HSE06 run on CsK₂InCl₆ (space group R3), selenium substituting for chlorine (Se_Cl) (site 1 of 2), 1 in 18 finished: cell parameter a = 7.801 Å, lattice constant c = 20.46 Å, avg. dopant–NN distance = 2.639 Å, volumetric strain based on volume per atom = 1.314 %
r2SCAN+D3(BJ) run on ordered PtS₀.₂₅Se₁.₂₅Te₀.₅ (space group Pm) finished: cell parameter a = 6.569 Å, lattice constant b = 3.788 Å, lattice constant c = 10.33 Å
r²SCAN run on Hf₂MoN₃ (space group P-6m2), carbon substituting for nitrogen (C_N) (site 3 of 3), 1 in 24 finished: cell parameter a = 3.050 Å, lattice constant c = 16.52 Å, average of the 6 shortest interatomic distances from the doping site = 2.219 Å, volumetric strain based on volume per atom = 0.282 %
r²SCAN run on Zn₂SiO₄-II finished: cell parameter a = 7.022 Å, lattice constant c = 6.454 Å [expt.: a = 7.007, c = 6.464 Å (diffraction structure refinement)]